Simulation summary

PBEsol predicts that a (110)-oriented surface of NbW2Mo intermetallic (Fm-3m, No. 225) (slab thickness = 9.0 Å) has a surface energy of 3.20 J/m².
HSE06 gives the scandium telluride Sc2Te3 (R-3c, No. 167) a formation energy of -1.43 eV per atom.
PBEsol predicts that TaRh7 (Fm-3m) has a density of states within about 0.4 eV of the Fermi level of 1.023 states/eV per atom.
r2SCAN predicts that a (100)-oriented surface of hafnium aluminum silicide Hf2AlSi2 (Immm, No. 71) (slab thickness = 9.6 Å) has a work function of 4.40 eV.
r2SCAN predicts that a (0001)-oriented surface of Au2ZnGa2 intermetallic (P-3m1, No. 164) (slab thickness = 10.5 Å) has a surface energy of 0.61 J/m².
TM gives ordered Rh7Si0.5Ge0.5 (Fmm2, No. 42) (remark: doubtful: it includes the strain energy of another functional's geometry) an energy of mixing from Rh7Ge and Rh7Si in the Pmm2 structure of -0.247 meV/atom.
rev-vdW-DF2 predicts that HfZrTiPtS8 (P2/m) has a formation energy of -1.29 eV per atom.
HSE06 gives BaCa4Te2Se3 (Cm) a calculated band gap of 2.45 eV.
HSE06 gives neutral C_i in lanthanum platinum germanide LaPt4Ge12 (Im-3, No. 204) (34-atom host supercell) a density of states within about 0.4 eV of the Fermi level of 0.321 states/eV per atom.
HSE06 gives a (100)-oriented surface of TiRh5 intermetallic (Cmmm, No. 65) (slab thickness = 5.7 Å) (remark: doubtful: it includes the strain energy of another functional's geometry) a surface energy of 2.74 J/m².
r2SCAN predicts that Ti_V in V2MoMn intermetallic (Fm-3m, No. 225) (6.25% Ti doping) has a lattice constant a of 5.933 Å, a mean distance from the doped site to its 8 nearest neighbours of 2.599 Å and a change in volume per atom of 0.647 %.
r2SCAN predicts that a (010)-oriented surface of indium palladium antimonide InPd4Sb3 (Imm2, No. 44) (slab thickness = 5.6 Å) has a surface energy of 1.10 J/m².
rev-vdW-DF2 predicts that In_Ti in zirconium titanium telluride ZrTi2Te6 (P-31m, No. 162) (1 of 6 replaced) has a density of states within about 0.4 eV of the Fermi level of 0.517 states/eV per atom.
PET-OMat-S (machine-learned potential) gives PdAu2Sn2Sb2 (C2/m) a volume of 24.0 Å³ per atom.
PBEsol predicts that the (100) surface of Y2HfGa2 (P4/mbm) (10.9 Å film) has a work function of 3.17 eV.
HSEsol gives Bi substituting for Mo in Mo3Ir (Pm-3n) (1 in 24) a density of states within about 0.4 eV of the Fermi level of 0.790 states/eV per atom.
PBEsol+DMFT predicts that CaMnRuGe2 (I-4m2) has a largest lasting moment of a d shell in the paramagnet of 2.923 μB and a largest instantaneous moment of a d shell of 3.220 μB.
PET-MAD-S 1.6 (machine-learned potential) gives Sr4Ba4Si3Ge (P-43m, No. 215) a volume of 39.7 Å³ per atom.
PBEsol predicts that a (110)-oriented surface of nickel aluminum sulfide NiAlS2 (I-42d, No. 122) (slab thickness = 3.7 Å) has a mean distance to the nearest neighbour of 2.228 Å, a distance between the film's outermost nuclei of 2.149 Å and a shortest distance between two atoms of 2.203 Å.
LDA predicts that a neutral W vacancy (next to 6 Se) in W3VS4Se4 (P3m1) (36-atom cell) has a density of states within about 0.4 eV of the Fermi level of 0.410 states/eV per atom, a spin polarisation near the Fermi level of -4.96 %, a net spin moment of the cell of 2 μB and a largest spin moment on one atom of 0.676 μB.
SG4 predicts that Se_O (site 2 of 3) in brownmillerite In2Ba2O5 (1 of 20 replaced) has a calculated widest gap near the Fermi level of 0.836 eV and a calculated gap between filled and empty levels of 0.836 eV. Experimentally, In2Ba2O5 (Ima2) has an optical gap of 2.94 eV (at an unstated temperature, by diffuse reflectance spectroscopy, on a polycrystal).
r2SCAN0 predicts that Mg2GeO4 (Fd-3m, No. 227) has a calculated widest gap near the Fermi level of 6.699 eV and a calculated gap between filled and empty levels of 6.699 eV. In the lab, Mg2GeO4 (spinel, Fd-3m) shows an optical gap of 5.1 eV (film, spectroscopic ellipsometry).
PBEsol predicts that a (110)-oriented surface of lithium manganese fluoride LiMnF4 (P21/c, No. 14) (slab thickness = 8.5 Å) has an ionization energy of 6.45 eV.
r2SCAN gives the iridium silicide Ir3Si7 (Im-3m, No. 229) a lattice constant a of 8.390 Å.
HSE06+D3 predicts that a two-dimensional structure of Hf4S5SeTe2 (Pm, No. 6) (1L) has a mean distance to the nearest neighbour of 2.591 Å, a height between the outermost atoms of 3.513 Å, a lattice constant a of 3.721 Å and a lattice constant b of 12.85 Å.
r2SCAN predicts that a (0001)-oriented surface of ruthenium iridium oxide Ru2IrO6 (P-3m1, No. 164) (slab thickness = 8.2 Å) has a surface energy of 1.33 J/m².
r2SCAN+D3(BJ) predicts that neutral V_La in strontium lanthanum platinum phosphide SrLaPt2P2 (P63/mmc, No. 194) (relative to the pure elements, supercell of 36 atoms) has a formation energy of 5.73 eV.
LDA gives a (001)-oriented surface of strontium palladium silicide SrPd4Si2 (P42/mnm, No. 136) (slab thickness = 3.8 Å) a work function of 3.63 eV.
HSE06 gives a neutral V-on-Mo antisite in Ta2VMoC2 (P3m1) (24-atom cell, from the pure elements) (remark: doubtful: it includes the strain energy of another functional's geometry) a formation energy of -0.47 eV.
BEEF-vdW gives ScAuGa (P63/mmc) a density of states within about 0.4 eV of the Fermi level of 0.639 states/eV per atom.
PBEsol gives the thallium lead bromide TlPbBr3 (Cmcm, No. 63) a lowest optical phonon at the zone centre (negative if imaginary) of 13.76 cm⁻¹.
optB86b-vdW predicts that the calcium magnesium tungsten nitride Ca2MgWN4 (Pmn21, No. 31) has an electron effective mass of 1.29 electron masses.